Simulation summary

Calculations on Sn4Se3S5 in P3m1 with r2SCAN+rVV10 yield a ΔHf of -0.5 eV per atom. Calculations on WPd8 in I4/mmm with DFT-r2SCAN yield a magnetization M of 0.0 μ_B/atom. Calculations on W5Ge3 in I4/mcm with DFT-r2SCAN yield a calculated band gap of 0.0 eV. With DFT-HSE06, we obtain for NaB4N4H in P2_1/c a calculated min. direct gap of 4.83 eV. With DFT-r2SCAN, we obtain for the (001) surface of Ta5C4H in I4/m (remark: on (001), N next to Ta, H to C) a r2SCAN dissociative adsorption energy of NH3 (adjacent fragments) of 0.11 eV. Calculations on the Ru3Ir(20-21) surface in P6_3/mmc with DFT-r2SCAN yield a surface formation energy of 3.1 J/m2. Calculations on AcWN3 in R3c with DFT-HSE06 yield a calculated min. direct gap of 1.96 eV, a calculated band gap including spin-orbit coupling of 1.72 eV, a mass per unit volume of 11.21 g/cc and a decomposition energy (negative if stable) of -53 meV per atom. Calculations on the (11-20) surface of KPt5 in P6/mmm with DFT-r2SCAN yield a surface formation energy of 1.3 J/m2. With DFT-r2SCAN, we obtain for SrZn5 in P6/mmm a volume per atom of 18 Å³ per atom. Experiment gives SrZn5 (Pnma) a volume of 19.59 Å³/atom (diffraction). With DFT-HSE06, we obtain for SiC3 in I-42d a calculated band gap of 2.3 eV. Calculations on CsOs16Si14Sb2 in P4/mmm with DFT-r2SCAN yield a ΔHf of -0.3 eV per atom. With DFT-r2SCAN, we obtain for TiTaN2 in Cm a magnetization M of 0.0 μ_B/atom. Calculations on HfZrN2 in I41/amd with DFT-r2SCAN yield a shear modulus of elasticity of 164 GPa and a Young's modulus of 411 GPa. With DFT-r2SCAN, we obtain for the cubic SnO2(3 1 2) surface in Pa-3 a surface formation energy of 1.6 J/m2. Calculations on KSr2YPtZn3 in P-6m2 with r2SCAN+rVV10 yield a bulk modulus B0 of 22 GPa. Calculations on HfNb3Se2 in Cm with r2SCAN+rVV10 yield a bulk modulus B0 of 95 GPa.